Calculations on triberyllium dinitride (space group R-3m) with DFT-r2SCAN yield a formation energy of -0.55 eV/atom. In experiments on Be3N2 (Ia-3), the formation enthalpy is -588.5 kJ/mol (298 K).

With PBEsol+DMFT at 600 K with a fixed double counting, paramagnetic, we obtain for LuScCr4Si4 (space group P4/mmm) (double counting: fixed, bands: pbesol, kelvin: 600) a paramagnet's gap by DMFT of 0.0 eV, a mass enhancement by DMFT of 2.07, an electronic heat capacity coefficient γ by DMFT, per formula unit of 72.7 mJ/(mol K²), a paramagnet's largest lasting local moment along one axis by DMFT of 1.03 μB and a largest instantaneous local moment along one axis by DMFT of 2.22 μB.

Calculations on B2 HfOs with DFT-r2SCAN yield a volume of 17.1 Å³/atom. Experiment gives HfOs (Pm-3m) a volume of 16.99 Å³/atom (diffraction).

Calculations on Co6RhPd (space group Fm-3m) (double counting: fixed, bands: pbesol, kelvin: 600) with PBEsol+DMFT at 600 K with a fixed double counting yield a magnetic ions' share of the states at the poorer edge of the gap by DMFT, taken as 0 if there is no gap or a wide band sets it of 0.00 %.

With DFT-r2SCAN, we obtain for diyttrium tricarbide (space group C2/m) a formation energy of -0.37 eV/atom.

Calculations on Li2FeF4 (space group C2) with r2SCAN+U yield a formation energy of -2.77 eV/atom.

Calculations on Na2La2TiV3O12 (space group R32) with DFT-r2SCAN yield a shear modulus of 80 GPa and a Young's modulus of 212 GPa.

Calculations on CrV2O6 (space group P21) with r2SCAN+U yield a bulk modulus of 176 GPa.

Calculations on the (111) surface of CoBr2 (space group Pnma) with r2SCAN+rVV10 yield a surface energy of 0.43 J/m2.

Calculations on Zr3Ti2Fe2Pd4Sn5 (space group P42/nmc) with DFT-PBEsol yield a density of 8.29 g/cm³, an energy above competing phases of 43 meV/atom and a states at Fermi level of 0.21 per eV per atom.

Calculations on BeAl2GeO6 (space group Pnma) (ISPIN = 1) with DFT-HSE06 yield a formation energy of -2.67 eV/atom.

Calculations on Ta5Ge (space group I-4) with DFT-r2SCAN yield a density of 15.11 g/cm³, an energy above competing phases of 157 meV/atom, a cohesive energy of 7.34 eV/atom and a states at Fermi level of 0.68 per eV per atom.

With DFT-r2SCAN, we obtain for MnFe2(2 1 0) (space group Fd-3m) a surface energy of 2.16 J/m2.

With DFT-PBEsol, we obtain for Fe6Al2C (space group Fm-3m) a largest atomic moment of 1.52 μB, a magnetisation of 1.17 T and a size of the spin polarisation at Fermi level of 38 %.

With AMSET (on r2SCAN's bands), we obtain for Al2SbAs (space group P-4m2) a mobility of electrons in the cell of 1153.8 cm²/(V s) and a mobility of holes in the cell of 408.6 cm²/(V s).

With r2SCAN+rVV10, we obtain for Ni3CuCd4Zn4 (space group Pm) a formation energy of -0.11 eV/atom.

With DFT-r2SCAN, we obtain for Tl2Ca2O5 (space group Cmc21) an electronic permittivity by r2SCAN of 5.00.

With DFT-HSE06, we obtain for Mn6WO12 (space group R-3) a largest atomic moment of 3.31 μB, a magnetisation of 0.00 T and a lead of parallel spins over the best other order of -6 meV per magnetic atom.

With DFT-r2SCAN, we obtain for ScWRe2C3(10-10) (space group P3m1) a surface energy of 3.10 J/m2.

Calculations on GaNbWS5 (space group P63mc) with r2SCAN+rVV10 (remark: the magnetic order is undecided) yield a net magnetic moment of 0.05 μB/atom.

With DFT-r2SCAN, we obtain for PtSe (space group P42/mmc) a bulk modulus of 118 GPa.

With r2SCAN+rVV10, we obtain for Mg5P2Te2 (space group P42/nmc) a volume of 26.8 Å³/atom.

With DFT-r2SCAN, we obtain for Zr8CrCo15 (space group R-3m) a shear modulus of 74 GPa and a Young's modulus of 191 GPa.

Calculations on LiFeAlH6 (space group P31c) with DFT-r2SCAN yield a volume of 7.7 Å³/atom.